Computed values

Zn6S2Se3Te (Cm), antimony-on-selenium substitution (site 2 of 3), 1 in 9
functional: r2SCAN
substitution energy: 2.71 eV

MgInBr3 (Pnma), (010) surface, 7.8 Å film
functional: r²SCAN+rVV10
IP: 6.51 eV

W4Rh5Zn (P4/mmm), (101) slab, 5.4 Å film
functional: AM05
DOS near EF (about ±0.2 eV): 0.939 states/eV per atom

La2PbSnO6 (R3), neutral vacancy on the lanthanum sublattice (site 2 of 2), 40-atom cell, from the pure elements
functional: PBEsol
formation enthalpy: 9.01 eV

TlHfSe2Cl (P21/m), phosphorus-on-selenium substitution (3-fold site), 1 in 16
functional: HSE06
calculated largest eigenvalue gap in the neighborhood of the Fermi level: 1.494 eV
calculated gap between the highest occupied and lowest unoccupied levels: 0.000 eV

Ni2In3 (P-3m1), magnesium-on-nickel substitution, 1 in 12
functional: PBEsol
substitution energy: 0.84 eV

K2CdGeSe4 (I-42m), (100) slab, 7.9 Å film
functional: r2SCAN
surface energy: 0.24 J/m^2

FePdAl2 (P4/mmm), (110) slab, 8.3 Å film
functional: AM05
DOS near EF (about ±0.2 eV): 0.741 states/eV per atom
DOS spin polarization near EF: -36.42 %
maximum local spin moment: 1.613 μ_B

BeSe2 (Pa-3)
functional: HSE06
calculated energy band gap: 1.66 eV

CrMn2Ga (P4/mmm), (110) slab, 4.0 Å film
functional: PBEsol
remark: doubtful
net magnetic moment μ: 0.72 μ_B/atom

BaPdP, slab cut parallel to the (11-20) plane, about 8 Å thick (on the ordered crystal's own axes)
functional: HSE06
remark: doubtful: this k-mesh is coarse for a metal
electron work function: 3.17 eV

VPt3 (Pm-3m), (311) surface, 7.0 Å film
functional: PBEsol
mean NN distance: 2.497 angstrom
slab thickness d between the centres of the outermost atoms: 5.510 angstrom
shortest nearest-neighbor distance: 2.363 angstrom

Mn3GeSn2 (P6/mmm), magnesium-on-tin substitution, 1 in 12
functional: LDA
remark: doubtful: it includes the strain energy of another functional's geometry
substitution energy: 0.70 eV

CdBe2Se3 (Cc)
functional: r2SCAN
heat of formation: -0.83 eV atom⁻¹

Y8GaP3Se4 (R-3m), chlorine-on-selenium substitution (site 2 of 2), 1 in 8
functional: SOGGA
DOS near EF (about ±0.4 eV): 0.340 states/eV per atom

Pt2Ag (I4/mmm)
functional: r2SCAN
DOS near EF (about ±0.4 eV): 0.994 states/eV per atom

KAt (Fm-3m), neutral vacancy on the astatine sublattice, 32-atom cell
functional: mBEEF
calculated largest eigenvalue gap in the neighborhood of the Fermi level: 3.153 eV
calculated gap between the highest occupied and lowest unoccupied levels: 0.095 eV

HfTeH2 (R3m)
functional: r2SCAN
directional harmonic mean hole mass ⟨1/mh*⟩⁻¹: 0.272 m0

CsMnCl3 (Pm-3m), neutral hydrogen interstitial, 30-atom cell, from the pure elements
functional: BEEF-vdW
remark: doubtful: it includes the strain energy of another functional's geometry
formation enthalpy: 2.01 eV

Hf2FeCu (P4/mmm), (110) slab, 4.4 Å film
functional: HSE12
calculated energy band gap: 0.00 eV

NaAg2Cl3 (I4/mmm), (100) slab, 3.9 Å film
functional: HSE06
surface energy: 0.23 J/m^2

Sc6Se5S (C2/m), (010) surface, 11.4 Å film
functional: LDA
remark: doubtful: it includes the strain energy of another functional's geometry
surface energy: 1.01 J/m^2

VW2 (I4/mmm), (001) slab, 4.6 Å film
functional: TM
electron work function: 3.84 eV

Sr2NiCuSb2 (P-6m2), iron-on-nickel substitution, 1 in 4
functional: vdW-DF2
DOS spin polarization near EF: -4.68 %
total spin moment per cell: 2.653 μ_B
maximum local spin moment: 2.767 μ_B

CdSnZn2Te4 (I-4), (100) slab, 13.0 Å film
functional: HSE06
remark: doubtful: the cells may differ in a second way, such as a distortion that only some of them made, so their differences needn't come from the stated change
calculated energy band gap: 1.33 eV

K2PtH4 (P42/mnm), (100) slab, 8.3 Å film
functional: TM
calculated energy band gap: 2.91 eV

K5CoSeO2 (P4/mmm), neutral Se vacancy, 36-atom cell, from the pure elements
functional: vdW-DF-C09
remark: doubtful: it includes the strain energy of another functional's geometry
formation enthalpy: 5.17 eV

ordered Ga0.4Al0.6N (R3m)
functional: LDA
calculated largest eigenvalue gap in the neighborhood of the Fermi level: 3.036 eV
calculated gap between the highest occupied and lowest unoccupied levels: 3.036 eV
experimental value: Ga0.4Al0.6N (alloy, wurtzite, P63mc): band gap = 4.72 eV (film, 295 K, optical transmission)

Au2Ag (Pnma), (100) slab, 8.7 Å film
functional: PBEsol
surface energy: 1.26 J/m^2

CdIn2SiAs4 (I-42m)
functional: PBEsol0
calculated energy band gap: 1.64 eV

InAl2AsSb2 (Imm2), (010) slab, 12.9 Å film
functional: r²SCAN+rVV10
electron affinity (EA): 4.20 eV

AlSb (P42/mnm), (100) slab, 11.2 Å film
functional: PBEsol
IP: 5.01 eV
experimental value: AlSb (F-43m): ionisation energy = 5.2 eV